Computed values

With DFT-PBEsol, we obtain for cubic Ba1 O6 Sr1 Ti2 (Fm-3m) (+0.8% uniaxial strain along [001]) a calculated VBM–CBM gap of 1.68 eV. Measurements on Ba0.5Sr0.5TiO3 (alloy, Pm-3m) find an optical gap of 3.05 eV (film, spin-coated at 5500 rpm on Si(100), annealed 850 C, reflectance Tauc plot).

Calculations on hexagonal Au1 Se1 (P63mc) with DFT (LDA) (remark: doubtful: it includes the strain energy of another functional's geometry) yield an E − E(C2/m, form 1) of 211.8 meV/atom.

With DFT-r2SCAN, we obtain for SbBN2 (P-6m2) a density of states within about 0.2 eV of the Fermi energy of 0.380 states/eV per atom.

Calculations on low quartz (SiO2) (+1% biaxial strain in the (0001) plane) with PET-OMAD-S+D3(BJ) (machine-learned potential) (remark: without LO-TO splitting) yield a highest phonon wavenumber at q = 0 (without LO–TO splitting) of 1120 cm^-1. In experiments on unstrained SiO2 (P3221), the highest zone-centre phonon is 1157 cm⁻¹ (1.5 K, infrared reflectivity fit).

With GFN1-xTB (tight binding), we obtain for InN (F-43m) (+3% biaxial strain in the (111) plane, other dimensions held) (remark: without LO-TO splitting) a highest phonon wavenumber at q = 0 (without LO–TO splitting) of 402 cm^-1. In the lab, InN (F-43m) shows a highest zone-centre phonon of 457 cm⁻¹ (film, Raman scattering).

With DFT (LDA), we obtain for tetragonal O8 Si2 V1 Y1 (I-4m2) an orientationally averaged effective hole mass (harmonic average) of 2.319 m0.

With PET-OMAD-S (machine-learned potential), we obtain for monoclinic Ge3 Si5 Sn4 (Cm) (+1% biaxial strain in the (010) plane) a strain energy of 1.872 meV/atom and a mean in-plane stress (negative in compression) of 1.065 GPa.

With SevenNet-0 (machine-learned potential), we obtain for orthorhombic Nb1 O1 Te1 (Cmmm) a bulk elastic modulus of 76 GPa.

With DFT-PBEsol, we obtain for ScBP2 (P3m1) a ΔEf of -0.24 eV atom⁻¹.

With MACE-MPA-0 (machine-learned potential), we obtain for tetragonal Al1 In5 P6 (P-4m2) (-1.2% uniaxial strain along [001]) a V/N of 25.5 Å³ per atom.

Calculations on SrCa6Sn (P4/mmm) with SevenNet-0 (machine-learned potential) yield an elastic stiffness c44 of 8.65 GPa.

Calculations on ferrite (Fe) (started as bcc) with MEAM (force field) yield a V/N of 11.7 Å³ per atom. Measurements on Fe (Im-3m) find a volume of 11.78 Å³/atom (298 K, diffraction).

With DFT (LDA), we obtain for D022 VAl3 (I4/mmm) a bulk elastic modulus of 133 GPa.

With HSE06@PBE, we obtain for monoclinic Al1 Ga3 N4 (Pm) a calculated VBM–CBM gap of 3.72 eV. In experiments on Al0.25Ga0.75N (alloy, amorphous), the optical gap is 4.1 eV (film, from transmission cutoff near 300 nm, UV-visible transmission).

With DFT-PBE, we obtain for an isolated sheet of Pt2 S1 Se3 (+1% biaxial strain in its plane) (remark: doubtful) an electron affinity (EA) of 4.26 eV.

Calculations on YGa4AlN6 (P3m1) with DFT-PBE yield a density of 5.269 g/cm^3, a ⟨dNN⟩ of 1.980 Å, a lattice parameter a of 3.284 Å, a lattice constant c of 16.15 Å and an average distance from the Y site to its 4 nearest neighbors of 2.183 Å.

Calculations on an isolated sheet of I1 P1 Zn2 with PBEsol+D3(BJ) (remark: doubtful) yield an IP of 3.67 eV.

With MACE-MPA-0 (machine-learned potential), we obtain for monoclinic Fe2 Ni1 Pt1 (P2/m) a ΔEf of -0.07 eV atom⁻¹.

With DFT-PBEsol, we obtain for an isolated sheet of Sb2 Se3 (+2% biaxial strain in its plane) an electron effective mass of 0.12 m0.

With DFT-r2SCAN, we obtain for trigonal Hf1 O6 Zr2 (P-3m1) (remark: doubtful: it includes the strain energy of another functional's geometry) a ΔEf of -3.78 eV atom⁻¹.

With DFT-PBE, we obtain for TlBiSSe (P4/mmm) a ΔEf of -0.23 eV atom⁻¹.

Calculations on monoclinic Ta1 Te4 V1 (P2/m) with DFT-PBEsol yield a V/N of 25.2 Å³ per atom.

With DFT (LDA), we obtain for trigonal C3 Si2 Ta1 (P3m1) a density of states within about 0.2 eV of the Fermi energy of 0.416 states/eV per atom.

With PET-MAD-S 1.6 (machine-learned potential), we obtain for cubic Ag1 Cs2 F6 Pd1 (Fm-3m) a ΔEf of -2.16 eV atom⁻¹.